Calculations on PtCoNi₂Ge₂Si₂ [Pm, monoclinic] with PET-OMat-S (machine-learned potential) yield a Hill shear modulus of 64.23 GPa, a VRH Young's modulus of 169.4 GPa, a Hill-averaged Poisson ratio of 0.319, a longitudinal wave speed cL in a polycrystal of 5.260 km s⁻¹, a transverse elastic wave velocity in the polycrystal of 2.712 km s⁻¹ and a Debye temperature (elastic) of 378.6 K.

Calculations on silicon(IV) oxide [I4₁/amd, tetragonal] with DFT (PBEsol) yield an E_form of -2.66 eV/atom. Measurements on SiO2 (quartz α) find a formation enthalpy of -910.9 kJ/mol.

With DFT (PBEsol), we obtain for K₄CuAlF₈ [C2/m, monoclinic] (-3% biaxial strain in the (001) plane, other dimensions held) a mean in-plane stress (negative in compression) of -4.151 GPa.

With PBE+D3(BJ), we obtain for Mg₃H₄Se₅ [P-3m1, trigonal] (at 2 GPa) a relative volume change of -6.016 %.

With PET-MAD-S 1.6 (machine-learned potential), we obtain for Hf₂Si₆C₅Ge₃ [P3m1, trigonal] an atomic volume of 14.5 A^3/atom.

With MEAM (force field), we obtain for CoNi₃ [Cmmm, orthorhombic] a minimum optical phonon frequency ω_min at the Γ point (imaginary modes negative) of 162.9 1/cm.

Calculations on HfZrTi₂O₈ [P422, tetragonal] with MACE-MPA-0 (machine-learned potential) yield an atomic volume of 10.8 A^3/atom.

With DFT (PBE), we obtain for Ir2Sb [Fm-3m] a computed bandgap of 0.00 eV.

Calculations on Se₃Cl₂ [P2₁/c, monoclinic] (-2.4% uniaxial strain along [100]) with PBE+D3(BJ) yield an atomic volume of 25.4 A^3/atom.

Calculations on NbRh [P4/mmm] with MACE-MPA-0 (machine-learned potential) yield an atomic volume of 16.0 A^3/atom. As measured, NbRh (P4/mmm) has a volume of 15.38 Å³/atom (diffraction).

With rigid-ion Morse (force field), we obtain for MgZn₂O₃ [P3m1, trigonal] (P3m1 order with 17% unlike pairs) an atomic volume of 11.8 A^3/atom.

With revPBE, we obtain for TaNbN₂ [Pmc2₁, orthorhombic] (remark: doubtful: it includes the strain energy of another functional's geometry) an E_form of -0.85 eV/atom.

Calculations on InGaAl₄N₆ [Cm, monoclinic] (+1.6% biaxial strain in the (100) plane, other dimensions held) with HSE06@PBE yield a computed bandgap of 3.55 eV.

Calculations on Ge3Br2I4 [P-3m1] (+2% biaxial strain in the (0001) plane, other dimensions held) with optB88-vdW yield a total energy per atom referenced to zero strain of 4.386 meV atom⁻¹ and a mean in-plane stress (negative in compression) of 0.951 GPa.

With DFT (PBE), we obtain for rock-salt yttrium monosulphide an atomic volume of 21.1 A^3/atom. When it is measured, the volume is 20.65 Å³/atom (diffraction).

Calculations on SrBaRhO4 [I4mm] (+2.4% biaxial strain in the (001) plane, other dimensions held) with PET-OMat-S (machine-learned potential) yield a total energy per atom referenced to zero strain of 12.51 meV atom⁻¹ and a mean in-plane stress (negative in compression) of 5.213 GPa.

Calculations on Li₂CuClBr₂ [P3m1, trigonal] with GW (G0W0 from PBE) yield a computed bandgap of 3.54 eV.

Calculations on lanthanum copper oxysulfide [P4/nmm, tetragonal] (+0.5% biaxial strain in the (110) plane) with DFT (PBE) yield an atomic volume of 17.2 A^3/atom. Experimentally, unstrained LaCuOS (P4/nmm) has a volume of 17.00 Å³/atom (diffraction).

With BLYP, we obtain for Sn₃SiO₈ [Cmmm, orthorhombic] (+2% biaxial strain in the (100) plane) a computed Eg^dir of 0.811 eV.

With DFT (PBEsol), we obtain for lanthanum scandium oxide [P-3m1, trigonal] a CBM effective mass of 1.65 m₀.

With DFT-LDA, we obtain for W5Si3 [I4/mcm] (-1% uniaxial strain along [001]) an atomic volume of 13.9 A^3/atom.

Calculations on InGa2P2As [I-4m2] with GFN1-xTB (tight binding) yield a C44 of 42.22 GPa.

Calculations on BaFe₂HfO₆ [R3, rhombohedral] (+1% biaxial strain in the (10-10) plane) with DFT (PBE) yield an atomic volume of 12.9 A^3/atom.

With EAM (force field), we obtain for W₅Mo₃ [P2, monoclinic] (+1.12% shear strain between [001] and [010]) a total energy per atom referenced to zero strain of 0.878 meV atom⁻¹ and a tangential stress of 1.588 GPa.

With PBEsol+D3(BJ), we obtain for α-SnCN₂H₅I₃ [Amm2, orthorhombic] (+3% uniaxial strain along [010], other dimensions held) a harmonic average of the effective mass of holes over crystal directions of 0.104 m₀.

With DFT (PBEsol), we obtain for GaAlAs₂ [P3m1, trigonal] (+2% biaxial strain in the (0001) plane, other dimensions held) an average nearest-neighbor distance ⟨dNN⟩ of 2.490 Å, a shortest Ga–neighbor distance in the first coordination shell of 2.491 Å and a distance from Ga to its farthest first-shell neighbor of 2.502 Å.

Calculations on PbFe2SnO6 [R3] with SevenNet-l3i5 (machine-learned potential) yield an atomic volume of 12.6 A^3/atom.

With DFT (PBE), we obtain for InAlO₃ [Pm-3m, cubic] an incompressibility of 179 GPa.

With SevenNet-0 (machine-learned potential), we obtain for LiMn₂S₄ [Fd-3m, cubic] (-1.5% uniaxial strain along [110]) a total energy per atom referenced to zero strain of 0.603 meV atom⁻¹ and a stress along the uniaxial loading direction (positive for tension) of -0.747 GPa.

With DFT (PBEsol), we obtain for KCrO2 [C2/m] (+1% biaxial strain in the (100) plane) an atomic volume of 11.8 A^3/atom. When unstrained KCrO2 (R-3m) is measured, the volume is 11.97 Å³/atom (diffraction).

With revPBE, we obtain for WCrTe₄ [P-6m2, hexagonal] a net magnetization of 0.34 μB/atom.

With TPSS, we obtain for Ti₃Pd₃GeSi₂ [P-62m, hexagonal] (at 12 GPa) a computed bandgap of 0.00 eV.